Simulation summary

At the GGA-PBEsol level, hexagonal ZrCo$_{3}$B$_{2}$ (P6/mmm) shows a volumetric mass density of 7.997 g/cc, a mean NN distance of 2.169 Å, a lattice parameter a of 4.791 Å, a c lattice constant of 3.026 Å and an average distance from the Zr site to its 20 nearest neighbors of 2.832 Å. When it is measured, a = 4.863, c = 3.043 Å (diffraction).

According to GGA-PBE, PbSnPAs (R3m) has a theoretical energy gap of 0.00 eV.

At the SevenNet-l3i5 (machine-learned potential) level, tetragonal KLiTe (P4/nmm) (under biaxial strain of +2% in the (001) plane) (remark: without LO-TO splitting) shows a highest optical phonon frequency at Γ of 277 cm-1.

According to SevenNet-l3i5 (machine-learned potential), orthorhombic AlTaO$_{4}$ (Cmc2$_{1}$) has an E$_{form}$ of -2.70 eV atom⁻¹.

At the PET-MAD-S 1.6 (machine-learned potential) level, CuPt-type GaAs$_{0.5}$Sb$_{0.5}$ shows an average volume per atom of 25.8 Å3/atom.

At the rev-vdW-DF2 level, CsCl-type ScAg shows an average volume per atom of 19.9 Å3/atom. In the lab, it shows a volume of 19.86 Å³/atom (diffraction).

According to GGA-PBEsol, tetragonal Ir$_{15}$Al$_{4}$ (P4/mmm) (lattice fixed to that of Co$_{15}$Al$_{4}$) has a mean NN distance of 2.441 Å and an average first-shell bond length around the Ir site of 2.476 Å.

According to GGA-PBE, FeAs2 (Pnnm) has an average volume per atom of 15.4 Å3/atom. As measured, FeAs2 (Pnnm) has a volume of 15.24 Å³/atom (diffraction).

According to HSE, a nanosheet of CrBr$_{3}$ (+1% in-plane biaxial strain) has a magnetic moment of 0.75 μB per atom.

At the PBE+U level, orthorhombic Eu$_{2}$Ru$_{2}$Al (Cmce) shows an E$_{form}$ of -0.08 eV atom⁻¹.

According to GGA-PBE, rhombohedral Zr$_{2}$V$_{3}$N$_{5}$ (R$\bar{3}$m) has an average volume per atom of 10.1 Å3/atom.

At the GGA-PBEsol level, WSe3 (Pm-3m) shows a density of states within about 0.2 eV of the Fermi energy of 0.683 states/eV per atom and an average band velocity magnitude at E$_{F}$ of 5.980 10⁵ m/s.

At the PBE+rVV10L level, 2H-SnS$_{2}$ (P$\bar{3}$m1) (-2% [11$\bar{2}$0] uniaxial strain) shows an E$_{strained}$ − E$_{unstrained}$ of 3.437 meV per atom and a stress along the uniaxial loading direction (positive for tension) of -2.366 GPa.

According to revPBE+D3, rhombohedral AgBiS$_{2}$ (R$\bar{3}$m) has an average volume per atom of 22.3 Å3/atom. In the lab, AgBiS2 (P-3m1) shows a volume of 22.79 Å³/atom (diffraction).

According to GGA-PBE, hexagonal TaVN$_{2}$ (P$\bar{6}$) (-1.5% [1$\bar{1}$00] uniaxial strain) has a lattice parameter a of 5.035 Å, a c lattice constant of 5.653 Å, a volumetric mass density of 10.32 g/cc, a mean NN distance of 2.010 Å, a shortest V–neighbor distance in the first coordination shell of 1.916 Å and a distance from vanadium to the furthest atom in its first coordination sphere of 2.094 Å.

At the HSEsol level, calcite-type ScBO$_{3}$ shows a theoretical energy gap of 6.31 eV.

According to GGA-PBEsol, MgCr4S6 (R-3) has an average volume per atom of 15.0 Å3/atom.

At the r²SCAN+D3(BJ) level, hexagonal ScNbSe$_{2}$Te$_{2}$ (P$\bar{6}$m2) shows a density of states within about 0.2 eV of the Fermi energy of 0.970 states/eV per atom.

At the HSE06@PBE level, trigonal ordered Mg$_{0.25}$Cd$_{0.5}$Zn$_{0.25}$O (P3m1) shows a theoretical energy gap of 1.80 eV.

At the GGA-PBE level, GeZr2O6 (I4/mmm) (remark: doubtful) shows a density of states within about 0.2 eV of the Fermi energy of 0.023 states/eV per atom.

At the PBE+D3(BJ) level, beta-GaS (under biaxial strain of -1.5% in the (0001) plane) (remark: without LO-TO splitting) shows a highest optical phonon frequency at Γ of 369 cm-1. Experimentally, unstrained GaS (β, P63/mmc) has a highest zone-centre phonon of 359.9 cm⁻¹ (298 K, A1g mode, Raman).

According to r²SCAN, trigonal ZnAl$_{2}$ (P$\bar{3}$m1) (remark: doubtful: the k-mesh, or the interpolation on it, may be too coarse) has an average volume per atom of 15.5 Å3/atom.

According to Tersoff (force field), rhombohedral ordered Ge$_{0.6}$Si$_{0.4}$ (R$\bar{3}$m) ((0001) biaxial strain, ε$_{∥}$ = +2.4%, ε$_{⊥}$ = 0) has an E$_{strained}$ − E$_{unstrained}$ of 15.67 meV per atom and an average in-plane stress (tensile positive) of 4.616 GPa.

At the rVV10 level, hexagonal ordered W$_{0.5}$Mo$_{0.5}$SbCl (P$\bar{6}$m2) shows a magnetic moment of 0.09 μB per atom.